Calculated properties

r²SCAN run on TiWSi4 [Amm2], (001) in-plane biaxial strain of -3.6% finished: average volume per atom = 14 Å³ per atom
PBEsol+D3(BJ) run on In2SeS [R3m] finished: reciprocal of the direction-averaged inverse hole effective mass = 0.146 m0, VRH shear modulus G = 18.19 GPa, aggregate Young's modulus Y (VRH) = 46.66 GPa, C11 = 73.16 GPa, C12 = 26.21 GPa
r²SCAN run on ZrSeTe, nanosheet (remark: doubtful) finished: VBM depth below vacuum = 6.0 eV
SevenNet-0 (machine-learned potential) run on titanium(III) nitride, uniaxially strained by -3.6% along [111] finished: average volume per atom = 10 Å³ per atom [lab value: unstrained TiN (Fm-3m): volume = 9.49 Å³/atom (diffraction)]
PBEsol run on Nb3Mo3Al2 [R32] finished: formation enthalpy = -0.2 eV/atom
PBEsol+U run on SrBaMg4Sb4 [P2/m] finished: reciprocal of the direction-averaged inverse hole effective mass = 0.217 m0
PBE run on AgInBi2 [Immm], (001) in-plane biaxial strain of -1% finished: lattice parameter along the a axis = 3.505 Å, lattice parameter b = 4.631 Å, length of lattice vector c = 14.07 Å, calculated density = 9.317 g/cm³, nearest-neighbor distance averaged over all atoms = 3.004 Å, d_min(Bi–first shell) = 3.105 Å
WC run on silver aluminum disulfide [R3m] finished: formation enthalpy = -0.7 eV/atom
PBEsol run on SnSi3C4 [P-43m], under 4 GPa pressure (remark: without LO-TO splitting) finished: highest Γ-point phonon frequency = 798 cm⁻¹
PBEsol run on Ge3Sb2Se3Te3 [C2/m], (001) in-plane biaxial strain of +2.4% finished: lattice parameter along the a axis = 13.36 Å, lattice parameter b = 5.877 Å, length of lattice vector c = 8.066 Å, calculated density = 6.027 g/cm³, nearest-neighbor distance averaged over all atoms = 2.796 Å, d_min(Te–first shell) = 2.875 Å
rev-vdW-DF2 run on dihafnium silicide [R-3m], in the unit cell of Ti2Si finished: density of states within about 0.2 eV of the Fermi energy = 0.290 states/eV per atom, VRH shear modulus G = 35.21 GPa, aggregate Young's modulus Y (VRH) = 99.82 GPa, C11 = 207.6 GPa, C12 = 198.6 GPa, C13 = 191.1 GPa
LDA run on IrPt3Si4 [Pm] finished: density of states within about 0.2 eV of the Fermi energy = 0.246 states/eV per atom
HSE06 run on Pb2SnTiO6 [R3m] finished: computed VBM–CBM gap = 3.9 eV
vdW-DF run on In3GaTe4 [I422], (001) in-plane biaxial strain of +0.75% finished: strain-induced change in total energy = 0.887 meV/atom, direction-averaged in-plane stress σip (positive for tension) = 0.275 GPa
PBE run on 4H-germanium, under 6 GPa pressure finished: lattice parameter along the a axis = 3.960 Å, length of lattice vector c = 12.99 Å, calculated density = 5.470 g/cm³, nearest-neighbor distance averaged over all atoms = 2.425 Å, d_min(Ge–first shell) = 2.423 Å, distance from germanium to the furthest atom in its first coordination sphere = 2.444 Å [lab value: Ge (4-layer polytype, P63/mmc) at ambient pressure: a = 3.99, c = 13.107 Å (powder X-ray diffraction refinement); Ge (fcc, Fd-3m) at ambient pressure: density = 5.32 g/cm³ (293 K)]
PBEsol run on ZrSiC2 [P6_3mc] finished: C13 = 124.5 GPa, C33 = 253.1 GPa, C44 = 16.15 GPa
GLLB-SC run on Hf2ZrSiO8 [Cm], at 10 GPa (remark: doubtful) finished: me* = 2.80 m0
r²SCAN run on Sr2SnTiO6 [I4/m] finished: formation enthalpy = -3.0 eV/atom
Stillinger-Weber (force field) run on Cd2SSe [Cm] finished: average volume per atom = 26 Å³ per atom
PBE run on LiAgTaNbO6 [C2] finished: average volume per atom = 13 Å³ per atom
HSEsol run on AlBN2 [P3m1], uniaxially strained by -3% along [11-20] finished: computed direct band gap = 6.309 eV
SevenNet-l3i5+D3(BJ) (machine-learned potential) run on NaLiS2 [P6_3/mmc] finished: average volume per atom = 18 Å³ per atom
PBEsol run on ScInGa2Al2N6 [Cm], (100) in-plane biaxial strain of +1% finished: strain-induced change in total energy = 2.089 meV/atom, direction-averaged in-plane stress σip (positive for tension) = 2.846 GPa
bond-order (force field) run on wurtzite CdSe [P63mc], +0.8% biaxial strain in the (11-20) plane finished: lowest optical-branch frequency at the BZ center (negative for an imaginary mode) = 56.17 cm⁻¹
PBEsol run on TiGeO4 [Cmmm], under 5 GPa pressure (remark: doubtful) finished: total (electronic + ionic) dielectric constant = 49
MACE-MPA-0 (machine-learned potential) run on Na3CuBr4 [P-43m] finished: VRH shear modulus G = 2.14 GPa, aggregate Young's modulus Y (VRH) = 6.17 GPa, C11 = 18.69 GPa, C12 = 16.51 GPa, C44 = 3.35 GPa
PET-OMAD-S (machine-learned potential) run on CdSn3S2Se2 [R-3m] finished: average volume per atom = 24 Å³ per atom
GFN1-xTB (tight binding) run on TaW6 [Fmmm], -2% biaxial strain in the (010) plane finished: strain-induced change in total energy = 30.04 meV/atom, direction-averaged in-plane stress σip (positive for tension) = -14.89 GPa
PBEsol run on BaCaNb2O6 [P4/mmm], under 10 GPa pressure finished: average volume per atom = 12 Å³ per atom
PBEsol run on InGa3Al2N6 [P3m1], (11-20) in-plane biaxial strain of -1% finished: ε⊥ (normal to the (11-20) plane) = 0.721 %
PBE+D3 run on Cd2SeTe [P3m1], +1.6% biaxial strain in the (0001) plane, other dimensions held (remark: without LO-TO splitting) finished: highest Γ-point phonon frequency = 168 cm⁻¹
LAK run on MnPd2 [Pnma] finished: density of states within about 0.4 eV of the Fermi energy = 0.343 states/eV per atom, maximum local spin moment = 4.121 μB [lab value: ordered moment = 4 μB (orthorhombic, powder, for Mn, sample with 32 at% Mn, neutron diffraction)]